Calculated properties

* tetragonal Ag2 K1 P1 Te4 (I-42m, #121): CAM-B3LYP+SOC volume 34 Å³ per atom
* trigonal C2 Hf3 Nb1 Si2 (P3m1, #156): SCAN+rVV10 volume 15 Å³ per atom
* Mg3BN3 (P4/mmm), +2.4% uniaxial strain along [110]: MS1 volume 11 Å³ per atom [experiment: unstrained Mg3BN3 (P63/mmc): volume = 12.46 Å³/atom (diffraction)]
* cubic Sr2Ge (distrontium germanide) (Fm-3m, #225), ε_[111] = -1%, uniaxial: AM05 volume 36 Å³ per atom [experiment: unstrained Sr2Ge (Pnma): volume = 33.67 Å³/atom (diffraction)]
* monoclinic Ca1 Hf1 Li2 Se5 Sr1 (Cm, #8): DFT-PBEsol volume 23 Å³ per atom
* monoclinic Ag2 Pd1 Y3 (C2/m, #12): MACE-MPA-0 (machine-learned potential) volume 24 Å³ per atom
* tetragonal Ag1 Tb1 Te2 (P-42_1m, #113): DFT-HSE06 volume 30 Å³ per atom
* cubic Ba1 In1 O3 (Pm-3m, #221): DFT-PBEsol volume 15 Å³ per atom
* monoclinic F5 Sr1 Ti1 (C2/c, #15): r2SCAN+D3(BJ) volume 16 Å³ per atom
* tetragonal Al2 Ni1 Pt1 (P4/mmm, #123), ε_[001] = +0.8%, uniaxial: DFT-HSE06 volume 13 Å³ per atom
* monoclinic Ag2 Cd1 S4 Sn1 (Pm, #6), ε_[100] = +3%, uniaxial: PET-OMat-S (machine-learned potential) volume 26 Å³ per atom
* CsGaSbH (P3m1): DFT-PBEsol volume 27 Å³ per atom
* tetragonal ZrS (zirconium monosulfide) (P4/nmm, #129): GFN1-xTB (tight binding) volume 20 Å³ per atom [experiment: volume = 19.88 Å³/atom (diffraction)]
* FeSi (Pm-3m), at 12 GPa: HSE03 volume 10 Å³ per atom
* rhombohedral Bi2 Fe1 La6 Ru1 (R3m, #160): DFT-PBEsol volume 30 Å³ per atom
* tetragonal B4 In1 P4 Sb1 (I-4, #82): MS0 volume 15 Å³ per atom